{"compound": "MgZnSnO4", "space_group": "No. 74", "system": "+3% isotropic strain within the (001) plane", "method": "PBE+D3(BJ)", "calculated lowest direct band-gap energy E_dir [eV]": 1.447}
{"compound": "β-YPS", "system": "+0.75% isotropic strain within the (100) plane", "method": "HSE06@PBE", "calculated lowest direct band-gap energy E_dir [eV]": 6.683}
{"compound": "zinc blende boron monophosphide", "method": "HSE06@PBE", "calculated lowest direct band-gap energy E_dir [eV]": 4.299, "measured": "BP (F-43m): smallest direct gap = 4.25 eV (film, photo- and electroreflectance)"}
{"compound": "Pb2ZrSnO6", "space_group": "No. 107", "method": "HSE06@PBE", "calculated lowest direct band-gap energy E_dir [eV]": 3.749}
{"compound": "InGaAlN3", "space_group": "No. 156", "method": "B3LYP", "calculated lowest direct band-gap energy E_dir [eV]": 2.429}
{"compound": "cadmium(II) telluride", "system": "+3% shear, axes [110] and [001]", "method": "HSE06@PBE", "calculated lowest direct band-gap energy E_dir [eV]": 1.371, "measured": "unstrained CdTe (F-43m): band gap = 1.5 eV (bulk)"}
{"compound": "Pb2TiSnO6", "space_group": "No. 99", "system": "+1% uniaxial strain parallel to [001]", "method": "HSE03", "calculated lowest direct band-gap energy E_dir [eV]": 3.184}
{"compound": "WGeSi2O8", "space_group": "No. 12", "system": "+1% uniaxial strain parallel to [010]", "method": "LAK", "calculated lowest direct band-gap energy E_dir [eV]": 0.284}